Computed values

At the DFT (PBEsol) level, the (010) facet of silica (space group No. 9) (8.7 Å thick) shows an average distance from each atom to its closest neighbor of 1.579 Å, a z_max − z_min of the slab's atomic positions of 7.284 Å and a shortest interatomic contact of 1.538 Å.
According to HSE06 hybrid DFT, CdCl2 (space group R-3m) has a calculated max. energy gap near E_F of 4.952 eV and a calculated HOMO-LUMO gap of 4.952 eV. Measurements on it find a band gap of 6.4 eV (single crystal, near-normal-incidence reflectance).
According to rev-vdW-DF2, an ultrathin sheet of LiFeI4 (space group No. 12) (thickness 1 layer) has a mean density of states in a window of roughly ±0.2 eV centred on E_F of 0.924 states/eV per atom, a spin polarisation in the vicinity of the Fermi level of -20.04 % and a largest local spin magnetic moment μ_spin of 3.431 μB.
At the MACE-MPA-0+D3(BJ) (machine-learned potential) level, nitrogen substituting for oxygen (next to 2 Nb and 1 Ta) in TaNbO5 (space group No. 31) (1 of 20 replaced) shows a substitutional energy of 4.1 eV.
According to SevenNet-0 (machine-learned potential), a neutral hafnium vacancy in hafnium oxide (space group No. 137) (O-rich chemical potentials, 24 atoms per supercell, biaxial ε_∥ = -3% in (001)) has a ΔE_f of 4.5 eV.
At the MACE-MPA-0 (machine-learned potential) level, Sn2GeSeTe2 (space group No. 156) shows an elastic stiffness coefficient c44 of 13.46 GPa, a Poisson's ratio (Voigt–Reuss–Hill average) of 0.291, a longitudinal sound velocity v_l (polycrystalline) of 2.649 km/s, a transverse elastic wave velocity in the polycrystal of 1.438 km/s and a Debye temperature derived from elastic moduli of 153.5 K.
According to DFT (PBE), orthorhombic tungsten diphosphide has a formation energy from the elements of -0.4 eV per atom.
At the PBE+D3(BJ) level, a sheet of Mo4S3Te5 (space group Pm) (1 layer) (remark: doubtful) shows a work function Φ of 4.3 eV.